Calculated properties

rhombohedral CsRb2PF6 (space group R3, no. 146)
functional: CAM-B3LYP
theoretical band gap: 9.02 eV

monoclinic Al3GaTeSe2S (space group Pm, no. 6)
functional: r2SCAN+D3(BJ)
enthalpy of formation: -0.74 eV/atom

cubic Ba2LaAsO6 (space group Fm-3m, no. 225)
functional: DFT (PBEsol)
remark: doubtful
reciprocal of the direction-averaged inverse hole effective mass: 1.642 m0

HfW2VC4 (space group I4/mmm)
functional: hybrid DFT (HSE06)
theoretical band gap: 0.00 eV

rhombohedral LuCoH6 (space group R-3m, no. 166), lattice fixed to that of LaCoH6
functional: hybrid DFT (HSE06)
theoretical band gap: 2.64 eV

cubic LaSc3S4 (space group Pm-3m, no. 221)
functional: r2SCAN-L
theoretical band gap: 0.00 eV

C54 RuAl2, uniaxial strain ε = -0.75% along [010]
functional: hybrid DFT (HSE06)
theoretical band gap: 0.59 eV
observed: unstrained RuAl2 (Fddd): band gap 0.3 eV (polycrystal, 95% dense, Arrhenius fit of resistivity above 500 K)

B1 beryllia
functional: HISS+SOC
average volume per atom: 5.8 Å³/atom
observed: BeO (P63mc): volume 6.90 Å³/atom (diffraction)

SnW4S3Se7 (space group P3m1)
functional: DFT (r2SCAN)
remark: doubtful: it includes the strain energy of another functional's geometry
enthalpy of formation: -0.34 eV/atom

orthorhombic Ru2CuPtO8 (space group Immm, no. 71), biaxial ε_∥ = -1%, (100) plane
functional: PET-OMat-S (machine-learned potential)
lowest zone-centre optic mode frequency (negative when imaginary): 109.8 1/cm

Cd3Te2Cl2 (space group I213)
functional: PET-MAD-S 1.6 (machine-learned potential)
lowest zone-centre optic mode frequency (negative when imaginary): 21.32 1/cm

BaAuZn2Si (space group I4mm)
functional: DFT (r2SCAN)
D_calc: 7.659 g cm⁻³
mean nearest-neighbour distance: 2.745 Å
lattice parameter a: 4.417 Å
c lattice constant: 10.96 Å
avg. NN distance at the Zn site (4 neighbors): 2.631 Å